First-principles data

monoclinic CoPtP$_{4}$ (#14)
functional: r²SCAN
formation energy: -0.5 eV per atom

orthorhombic Ga$_{3}$AsP$_{3}$H$_{3}$ (#36), NM calculation
functional: HSEsol
formation energy: -0.3 eV per atom

tetragonal Ba122 (#139)
functional: r²SCAN
formation energy: -0.7 eV per atom

tantalum tungsten rhenium sulfide (TaW2ReS8) (Cmcm, No. 63)
functional: HSE06+D3
formation energy: -1.0 eV per atom

monoclinic Hf$_{5}$ZrN$_{4}$ (#12)
functional: r²SCAN
formation energy: -1.5 eV per atom

orthorhombic CaNi$_{2}$Cu$_{2}$Al (#65)
functional: r²SCAN
formation energy: -0.3 eV per atom

trigonal calcium metaniobate (#162)
functional: r²SCAN
formation energy: -3.1 eV per atom
experimental value: CaNb2O6 (Pbcn): formation enthalpy = -2664 kJ/mol (powder, 298.15 K)

tetragonal Co$_{8}$Pt (#139)
functional: r²SCAN
formation energy: 0.0 eV per atom

orthorhombic Pd$_{7}$AuGe (#44)
functional: r²SCAN
formation energy: -0.2 eV per atom

GaAsO4 (Cmmm)
functional: r²SCAN
formation energy: -1.6 eV per atom
experimental value: GaAsO4 (P3121): formation enthalpy = -240.6 kcal/mol (298 K)

rhombohedral CuAsS$_{2}$ (#148)
functional: r²SCAN+rVV10
formation energy: -0.2 eV per atom

Ba5Ni6O12 (P1)
functional: r²SCAN+U
formation energy: -1.8 eV per atom

tetragonal beryllium chloride (#137)
functional: r²SCAN+rVV10
formation energy: -1.7 eV per atom
experimental value: BeCl2 (phase not stated): formation enthalpy = -490.4 kJ/mol (298.15 K)

tetragonal Dy$_{2}$HfRu$_{3}$ (#123)
functional: PBEsol
formation energy: -0.4 eV per atom

Zr11Sn2Te3 (F222)
functional: r²SCAN+rVV10
formation energy: -0.6 eV per atom

rhombohedral YCr(BO$_{3}$)$_{2}$ (#148)
functional: r²SCAN+U
formation energy: -3.0 eV per atom

tetragonal TaReSi$_{4}$ (#123)
functional: r²SCAN
formation energy: -0.3 eV per atom

orthorhombic Ca$_{5}$Al$_{2}$P$_{6}$ (#55)
functional: r²SCAN
formation energy: -1.2 eV per atom

orthorhombic HgAsP (#33)
functional: r²SCAN
formation energy: 0.0 eV per atom

tetragonal vanadium pentoxide (#129)
functional: r²SCAN+rVV10
formation energy: -2.5 eV per atom
experimental value: V2O5 (Pmmn): formation enthalpy = -370.6 kcal/mol (298.15 K)

rhombohedral PtAlO$_{2}$ (#166)
functional: r²SCAN
formation energy: -2.2 eV per atom

cubic FeCoBe$_{2}$ (#225), NM calculation
functional: r²SCAN
formation energy: 0.1 eV per atom

rhombohedral Th$_{2}$Zn$_{17}$ (#166)
functional: r²SCAN
formation energy: -0.3 eV per atom

La2TaNbO8 (Cm)
functional: r²SCAN
formation energy: -3.5 eV per atom